Computed values

Q: What does mBJ give for YSc₄GaN₆ (yttrium scandium gallium nitride) in Cm (+1% biaxial strain in the (100) plane, other dimensions held)?
A: The calculated E_g (direct) is 1.464 eV.

Q: What does LDA give for wurtzite GaAs in P63mc (+2.4% biaxial strain in the (0001) plane)?
A: The calculated E_g (direct) is 0.195 eV.
As measured, unstrained GaAs (F-43m) has a band gap of 1.42 eV (300 K).

Task: estimate the PBE0@PBE result for Ba₂ZrPbO₆ (barium zirconium lead oxide) in P4/mmm (+3% uniaxial strain along [001]).
Answer: calculated E_g (direct) 2.556 eV

Q: What does PBEsol give for TiSi₃O₈ in R3m?
A: The calculated E_g (direct) is 4.379 eV.

Task: estimate the HSE06 result for GaB₂N₃ in Cmcm.
Answer: calculated E_g (direct) 3.996 eV

Q: What does r2SCAN give for a 2D form of Bi₃AsSe₆ (+4.8% uniaxial strain along a shortest lattice vector)?
A: The calculated E_g (direct) is 1.115 eV.

Q: What does GLLB-SC give for Ga₅AlP₃As₃ in Pm?
A: The calculated E_g (direct) is 1.734 eV.

Task: estimate the HSEsol result for FePS₃ in C2/m (remark: not the ground state).
Answer: calculated E_g (direct) 2.619 eV and maximum spin magnetic moment on a single atom 3.501 μB
Experiment gives it an ordered moment of 4.52 μB (monoclinic layered, single crystal, for Fe, 2 K, single-crystal neutron diffraction).